DFT results

## LaP7 [P21/c]
HSE06 hybrid DFT results
formation enthalpy: -0.53 eV/atom

## Mg7Sn(CO3)8 [R-3], non-spin-polarized
r2SCAN+U results
formation enthalpy: -2.17 eV/atom

## Bi8RhAs7S24 [P1]
r2SCAN+rVV10 results
formation enthalpy: -0.28 eV/atom

## Sc15In16VS48 [P1]
DFT-LDA results
formation enthalpy: -1.21 eV/atom

## Nb2Be3Si [Fmmm]
r2SCAN meta-GGA results
formation enthalpy: -0.44 eV/atom

## DyZnGa [P6_3/mmc]
r2SCAN meta-GGA results
formation enthalpy: -0.65 eV/atom

## Sr4Mg4Co3Sn(PO4)8 [P1]
r2SCANh results
formation enthalpy: -2.67 eV/atom

## Gd5Ni2Bi [I4/mcm]
r2SCAN meta-GGA results
formation enthalpy: -0.45 eV/atom

## BiInTeO6 [P-31c]
r2SCAN meta-GGA results
formation enthalpy: -1.42 eV/atom

## Li8Pb3 [R-3m]
r2SCAN meta-GGA results
formation enthalpy: -0.40 eV/atom

## WIr2Zn [Pmm2]
r2SCAN meta-GGA results
formation enthalpy: -0.12 eV/atom

## LaB2O4Cl [P-1]
r2SCAN+rVV10 results
formation enthalpy: -3.00 eV/atom

## LaAu2Al3 [C2/m]
r2SCAN meta-GGA results
formation enthalpy: -0.72 eV/atom

## Cu2HgSiTe2Se2 [P1]
r2SCAN meta-GGA results
formation enthalpy: -0.22 eV/atom

## Nb54F [P-4m2], non-spin-polarized
r2SCAN meta-GGA results
formation enthalpy: -0.03 eV/atom

## Sc2Co [I4/mcm]
r2SCAN+rVV10 results
formation enthalpy: -0.13 eV/atom
experiment: formation enthalpy -80.09 kJ/mol (powder, direct synthesis calorimetry)